Within r²SCAN+U+rVV10, Rb2LiVBr6 (No. 12) is found to have an atomic volume of 29.3 Å³/atom.
Within DFT-r2SCAN, RbKZnF4 (No. 107) is found to have an atomic volume of 16.0 Å³/atom.
Experiment gives YbAgSb (Pnma) a volume of 24.57 Å³/atom (diffraction). Within DFT-r2SCAN, YbAgSb (Pnma) is found to have an atomic volume of 24.3 Å³/atom.
Within DFT-r2SCAN, Ca2Pd2AgIn5 (No. 127) is found to have an atomic volume of 22.4 Å³/atom.